Simulation summary

Calculations on NaHClBr in Cm, #8 (-0.75% equibiaxial strain in (100)) with r2SCAN+D3(BJ) yield an atomic volume of 25 Å³ per atom.

Calculations on Cd₃HgS₄ in Cmmm, #65 with r2SCANh+SOC (remark: doubtful) yield a computed bandgap of 0.9 eV.

With PET-OMat-S (machine-learned potential), we obtain for PbZnSSe in P3m1, #156 (remark: without LO-TO splitting) an ω_max(Γ) of 296 cm⁻¹.

Calculations on In₃BN₂P₂ in P-4m2, #115 with MACE-MPA-0 (machine-learned potential) yield a formation energy from the elements of 0.1 eV/atom.

With HISS, we obtain for Al₄N₃P in Pm, #6 an electron band mass of 0.29 mₑ.

With PBEsol, we obtain for TiWRhAl₃ in Amm2, #38 a computed bandgap of 0.0 eV.

Calculations on Zr₂NbMo₃ in R-3m, #166 with PET-OMAD-S (machine-learned potential) yield an atomic volume of 18 Å³ per atom.

Calculations on TaMo2N in C2/m (on the lattice of TaV2N) with MACE-MPA-0 (machine-learned potential) (remark: without LO-TO splitting) yield an ω_max(Γ) of 731 cm⁻¹.

With HSE06, we obtain for YZn₂Al₂ in I4/mmm, #139 a computed bandgap of 0.0 eV.

Calculations on AlPS₂Se₂ in P1, #1 with PBEsol+D3 (remark: doubtful: it includes the strain energy of another functional's geometry) yield a formation energy from the elements of -0.5 eV/atom.

Calculations on Pd₃MgIn₂ in P-3m1, #164 with HSE06 yield a density of states N(E) averaged over approximately E_F ± 0.4 eV of 0.286 states/eV per atom.

Calculations on TiPdGe in P-62m, #189 with rev-vdW-DF2 yield an atomic volume of 16 Å³ per atom. In the lab, it shows a volume of 15.52 Å³/atom (293 K, diffraction).

With CAM-B3LYP, we obtain for CdO in R3m, #160 a computed min. direct gap of 3.937 eV. Experiment gives CdO (Fm-3m) a smallest direct gap of 2.29 eV (polycrystal, optical, degenerate n-type, annealed at 1000 C, Burstein-shifted, photocurrent spectroscopy).

Calculations on CdSiP₂ chalcopyrite (uniaxially strained by +0.5% along [100]) with N12 (remark: without LO-TO splitting) yield an ω_max(Γ) of 487 cm⁻¹.

With PET-OMAD-S (machine-learned potential), we obtain for Os3RuSe8 in R-3 a B_0 of 156 GPa.

With r²SCAN, we obtain for Ir₃WO₈ in Immm, #71 a formation energy from the elements of -1.3 eV/atom.

With MACE-MPA-0 (machine-learned potential), we obtain for CuAl3As2Se2 in P-4m2 a G_Hill of 30.18 GPa, a Hill-averaged Young's modulus of 79.16 GPa, a c11 of 121.8 GPa, a c12 of 31.88 GPa, a c13 of 57.73 GPa and a c33 of 91.99 GPa.

Calculations on NaLiO₂ in P-6m2, #187 with HSE06 yield a formation energy from the elements of -1.1 eV/atom.

Calculations on NiAlO₃ in R-3, #148 with r2SCAN+rVV10 yield a computed bandgap of 0.0 eV.

With r²SCAN, we obtain for SrCAs₂ in R-3m, #166 a theoretical density of 3.041 g cm⁻³, an average nearest-neighbor distance of 2.118 Å, a unit-cell edge length a of 5.050 Å, a lattice parameter c of 18.50 Å and a mean first-shell distance at the As site of 1.755 Å.

Calculations on Li3MoSe3F3 in R3 with BEEF-vdW yield a density of states N(E) averaged over approximately E_F ± 0.2 eV of 0.060 states/eV per atom.

With r²SCAN, we obtain for SrCaRh₄Sn₄ in Cmmm, #65 a Ca–neighbour distance averaged over the 16 closest atoms of 3.526 Å.

With AM05, we obtain for AgIn in Cmcm a density of states N(E) averaged over approximately E_F ± 0.2 eV of 0.327 states/eV per atom.

With r²SCAN, we obtain for KBaSeI in P4/mmm, #123 an atomic volume of 40 Å³ per atom.